Simulation summary

r2SCAN gives CaLaSe2 (R-3m, No. 166) a total magnetic moment per atom of 0.00 μ_B/atom.
r2SCAN+rVV10 gives Cs2In2O3 (Pnc2, No. 30) a total magnetic moment per atom of 0.00 μ_B/atom.
r2SCAN+rVV10 gives LiIn3AlP3TeS (Imm2, No. 44) a total magnetic moment per atom of 0.00 μ_B/atom.
r2SCAN+rVV10 gives KLiNb2Se4 (P-3m1, No. 164) a total magnetic moment per atom of 0.00 μ_B/atom.
r2SCAN gives AlSi2ON3 (P21/m, No. 11) a total magnetic moment per atom of 0.00 μ_B/atom.
r2SCAN gives Ba3ZrSnO6 (R-3, No. 148) a total magnetic moment per atom of 0.00 μ_B/atom.
r2SCAN+U predicts that W3Si2O13 (P31m, No. 157) has a total magnetic moment per atom of 0.00 μ_B/atom.
r2SCAN gives YB2C4 (Cmmm, No. 65) a total magnetic moment per atom of 0.00 μ_B/atom.
r2SCAN predicts that Ga4Si3O12 (I-42d) has a total magnetic moment per atom of 0.00 μ_B/atom.
r2SCAN predicts that fct CoPt has a total magnetic moment per atom of 1.23 μ_B/atom. Experiment gives it a net moment of 1.2 μB/atom.
r2SCAN+D4 gives CdS2 (P63/mmc, No. 194) a total magnetic moment per atom of 0.00 μ_B/atom.
r2SCAN gives PtGe2O6 (P42/mnm) a total magnetic moment per atom of 0.00 μ_B/atom.
r2SCAN predicts that Pd3Pt2GaI2 (I-4m2, No. 119) has a total magnetic moment per atom of 0.00 μ_B/atom.
r2SCAN+rVV10 gives Pt3S2 (Immm, No. 71) a total magnetic moment per atom of 0.00 μ_B/atom.
r2SCAN+rVV10 predicts that Ac3S4 (I-43d) has a total magnetic moment per atom of 0.00 μ_B/atom.
r2SCAN predicts that PtRe2O6 (P-31m, No. 162) has a total magnetic moment per atom of 0.00 μ_B/atom.
r2SCAN predicts that BaLaNbVO6 (C2/m, No. 12) has a total magnetic moment per atom of 0.00 μ_B/atom.
r2SCAN0 gives LaSiAs2P (P21, No. 4) a total magnetic moment per atom of 0.00 μ_B/atom.
r2SCAN+rVV10 gives PtTe (P63/mmc, No. 194) a total magnetic moment per atom of 0.00 μ_B/atom.
r2SCAN gives Ag2HgGeS4 (I-4, No. 82) a total magnetic moment per atom of 0.00 μ_B/atom.
r2SCAN predicts that TlSbS2 (C2/c, No. 15) has a total magnetic moment per atom of 0.00 μ_B/atom.
PBEsol predicts that Nb4VO5 (P4/mmm, No. 123) (remark: the magnetic order is undecided) has a total magnetic moment per atom of 0.02 μ_B/atom.
r2SCAN predicts that Ag3HgNbO4 (P1, No. 1) has a total magnetic moment per atom of 0.00 μ_B/atom.
r2SCAN+rVV10 predicts that Tl4SnTe3 (I4/mcm, No. 140) has a total magnetic moment per atom of 0.00 μ_B/atom.
r2SCAN gives BeTe (R3m, No. 160) a total magnetic moment per atom of 0.00 μ_B/atom.
r2SCANh gives K2AuAl3Te6 (C2/c, No. 15) a total magnetic moment per atom of 0.00 μ_B/atom.
r2SCAN gives YMoN3 (C2/c, No. 15) a total magnetic moment per atom of 0.00 μ_B/atom.
r2SCAN gives ScMg3Pt4 (Pmma, No. 51) a total magnetic moment per atom of 0.00 μ_B/atom.
HSE06 predicts that Ge2AsP (R3m) has a total magnetic moment per atom of 0.00 μ_B/atom.
r2SCAN+U gives Ni10Si2AsO16 (R-3m, No. 166) (remark: the magnetic order is undecided) a total magnetic moment per atom of 0.26 μ_B/atom.
r2SCAN gives LaYTi2O5S2 (P4/nmm, No. 129) a total magnetic moment per atom of 0.00 μ_B/atom.
r2SCAN+rVV10 predicts that Sb2TeSeS (R3m) has a total magnetic moment per atom of 0.00 μ_B/atom.